DFT results

Within HSE06, chalcopyrite AlLiTe$_{2}$ is found to have a calculated lowest direct bandgap of 3.12 eV, a calculated electronic band gap E$_{g}$ with SOC included of 2.88 eV, a calculated density of 4.00 g/cm^3 and an energy relative to competing phases of -56 meV per atom. Within HSE06, defect chalcopyrite ZnGa2Se4 (I-4) is found to have a calculated lowest direct bandgap of 2.52 eV and a calculated electronic band gap E$_{g}$ with SOC included of 2.37 eV. As measured, it has a band gap of 2.47 eV (powder, 295 K, diffuse reflectance) and a band gap of 2.2 eV (defect chalcopyrite, 298 K, approximate). Within HSE06, monoclinic GeO$_{5}$Sc$_{2}$ (C2/c, no. 15) is found to have a calculated lowest direct bandgap of 6.12 eV, a calculated density of 4.03 g/cm^3 and an energy relative to competing phases of 49 meV per atom. Within HSE06, β-Al$_{2}$Te$_{3}$ (P2$_{1}$/c, no. 14) is found to have a calculated lowest direct bandgap of 2.54 eV and a calculated electronic band gap E$_{g}$ with SOC included of 2.29 eV. Experimentally, Al2Te3 (phase not stated) has a band gap of 2.5 eV. Experimentally, Al2Te3 (wurtzite, P63mc) has an optical gap of 2.2 eV (300 K). Within HSE06, monoclinic O$_{6}$SbTaTi (Cc, no. 9) is found to have a calculated lowest direct bandgap of 3.74 eV, a calculated electronic band gap E$_{g}$ with SOC included of 3.69 eV, a calculated density of 6.70 g/cm^3 and an energy relative to competing phases of 18 meV per atom. Rb2GeSe3 (C2/m) was studied in HSE06, where its calculated lowest direct bandgap equals 2.57 eV. Within HSE06, cristobalite-type AsBO$_{4}$ is found to have a calculated lowest direct bandgap of 7.26 eV. Within HSE06, pyrite-type MgTe$_{2}$ is found to have a calculated lowest direct bandgap of 1.89 eV. orthorhombic GaLa$_{3}$OS$_{5}$ (Pnma, no. 62) was studied in HSEsol, where its calculated lowest direct bandgap equals 1.85 eV, its calculated electronic band gap E$_{g}$ with SOC included equals 1.84 eV, its calculated density equals 5.20 g/cm^3 and its energy relative to competing phases equals -12 meV per atom. In experiments on it, the band gap is 2.3 eV (diffuse reflectance). tetragonal BeS$_{5}$Zn$_{4}$ (I$\bar{4}$m2, no. 119) was studied in HSE06, where its calculated lowest direct bandgap equals 3.75 eV. Within HSE06, triclinic Cl$_{24}$MnRh$_{7}$Se$_{36}$ (P1, no. 1) is found to have a calculated lowest direct bandgap of 1.14 eV. orthorhombic Mg$_{3}$N$_{4}$W (Pmn2$_{1}$, no. 31) was studied in HSE06, where its calculated lowest direct bandgap equals 4.98 eV. Cd4TeSeS2 (I-4) was studied in HSE06, where its calculated lowest direct bandgap equals 1.68 eV and its calculated electronic band gap E$_{g}$ with SOC included equals 1.55 eV. rhombohedral Ca$_{2}$I$_{6}$Pb (R$\bar{3}$m, no. 166) was studied in HSE06, where its calculated lowest direct bandgap equals 3.33 eV. orthorhombic BeO$_{3}$Zn$_{2}$ (Imm2, no. 44) was studied in HSE06, where its calculated lowest direct bandgap equals 3.60 eV. Within HSE06, chalcopyrite InAlAs2 (I-42d) is found to have a calculated lowest direct bandgap of 1.57 eV and a calculated electronic band gap E$_{g}$ with SOC included of 1.47 eV.